Compound; Space group; Case; Method; Remark; Result; expt.
delafossite CuGaO2; R-3m; -; r2SCAN meta-GGA; -; incompressibility 175 GPa; bulk modulus = 202 GPa (delafossite, powder)
cubic NaCl(100)/orthorhombic InGaN2(010) [wurtzite (10-10)] interface; -; -; r2SCAN+rVV10 with HSE06 band edges; -; "VBO (NaCl relative to InGaN2) -2.51 eV; CBO (NaCl relative to InGaN2) 2.58 eV"; -
La2NBr; R-3m; partner: Al(001); r2SCAN+rVV10; -; interfacial adhesion work W_adh with Al(001) at the r²SCAN+rVV10 level 2.21 J/m^2; -
Fm-3m Al(110) on F-43m SiGe(110), fit 2; -; -; r2SCAN+rVV10 with HSE06 band edges; this method failed a lab check: a barrier's change between two metals on one substrate; "n-type Schottky barrier height 0.756 eV; p-type Schottky barrier height 0.252 eV"; -